Calculated properties

Within rVV10, Pt2Se8TiV (P2/m) (using the ZrVPt2Se8 cell parameters) is found to have a magnetic moment of 0.10 μB per atom.

B2GeMn2 (Cmmm) was studied in DFT (LDA), where its magnetic moment equals 0.18 μB per atom.

B2Ir3Pu (P6/mmm) (+1.6% isotropic strain within the (0001) plane) was studied in DFT (LDA), where its magnetic moment equals 0.86 μB per atom.

Cr3Ru (Pm-3n) (using the Cr3Co cell parameters) was studied in DFT (LDA), where its magnetic moment equals 0.00 μB per atom.

MnCr2O8 (P-3) (spins up-up-down) was studied in TASK, where its magnetic moment equals 0.09 μB per atom.

BCo6Ga2 (P-62m) (ferromagnetic order) was studied in MS-B86bl, where its magnetic moment equals 0.90 μB per atom.

CoMnVS4 (Cm) (spins up-up-down) was studied in DFT-PBEsol, where its magnetic moment equals 0.07 μB per atom.

Cr4S8Sn (F-43m) (tetrahedral spin order) was studied in DFT-PBEsol, where its magnetic moment equals 0.00 μB per atom.

AgO6RuTa (P312) was studied in DFT-PBEsol, where its magnetic moment equals 0.19 μB per atom.

Within DFT-PBEsol, YMn2Co2 (I4/mmm) (remark: doubtful) is found to have a magnetic moment of 0.00 μB per atom.

Within DFT (r2SCAN), CoNi3Se4 (P-43m) is found to have a magnetic moment of 0.18 μB per atom.

In3Pu (P4/mmm) was studied in DFT-PBEsol (remark: not the ground state), where its magnetic moment equals 0.00 μB per atom.

Al7Co2Mn2 (C2/m) (biaxially strained by +2% in the (001) plane, cell otherwise fixed) was studied in DFT (r2SCAN), where its magnetic moment equals 0.62 μB per atom.

Within r²SCAN0, MnBiO4 (I41/amd) (spins parallel) is found to have a magnetic moment of 0.33 μB per atom.

Mn4RuZr5 (P4/mmm) was studied in DFT (LDA) (remark: doubtful), where its magnetic moment equals 0.18 μB per atom.

CoPdRu (P3m1) was studied in PBEsol+SOC, where its magnetic moment equals 0.64 μB per atom.

Within DFT-PBEsol, CrO8RbSe2 (P-3) (120° magnetic spiral) is found to have a magnetic moment of 0.00 μB per atom.

Within HSEsol, Cu3Co4Ru (Cm) (on the lattice of Rh3Co4Ru) is found to have a magnetic moment of 1.16 μB per atom.

Within OFR2, triiron boride (I-42m) is found to have a magnetic moment of 1.43 μB per atom.

Within DFT (r2SCAN), ZrNi8 (I4/mmm) is found to have a magnetic moment of 0.36 μB per atom.

Experiment gives InPtU (P-62m) a saturation moment per atom of 0.0833 μB (Fe2P type, polycrystal, 4.2 K, spontaneous moment). Within MS0, InPtU (P-62m) is found to have a magnetic moment of 0.80 μB per atom.

Within DFT (r2SCAN), Co3Ga (Pm-3m) (+2% isotropic strain within the (001) plane) is found to have a magnetic moment of 1.19 μB per atom.

Se8SnTa2V (P3m1) (ε_[11-20] = -1%, uniaxial) was studied in BEEF-vdW, where its magnetic moment equals 0.09 μB per atom.

In the lab, unstrained MnGaGe (P4/nmm) shows a saturation moment per atom of 0.5533 μB (4.2 K, saturation magnetization). MnGaGe (P4/nmm) (-2% biaxial strain in the (001) plane) was studied in DFT-PBEsol, where its magnetic moment equals 0.57 μB per atom.

MnNiZn2 (I4/mmm) (at 3 GPa) was studied in vdW-DF, where its magnetic moment equals 0.90 μB per atom.

Within HSEsol, AgIn2MnTe4 (I-42m) (-3% isotropic strain within the (001) plane) is found to have a magnetic moment of 0.51 μB per atom.

Within MS-PBEl, Pd6RhV (P4/mmm) is found to have a magnetic moment of 0.00 μB per atom.

Mn3Fe3PtCo (P4mm) (+1.5% biaxial strain in the (001) plane) was studied in DFT-PBEsol (remark: doubtful), where its magnetic moment equals 0.80 μB per atom.

AsFe3 (Pm-3m) was studied in optB88-vdW, where its magnetic moment equals 1.85 μB per atom.

Within DFT (r2SCAN), K6Fe2O5 (Cm) (+1.6% uniaxial strain along [001]) is found to have a magnetic moment of 0.00 μB per atom.

Co4PdPt3 (Cm) (+0.75% [100]/[010] shear strain) was studied in DFT (r2SCAN), where its magnetic moment equals 1.22 μB per atom.

Within r²SCAN-L, Ni7Ta (Fm-3m) (under uniaxial strain of +3% in the [110] direction, other dimensions fixed) (remark: doubtful) is found to have a magnetic moment of 0.25 μB per atom.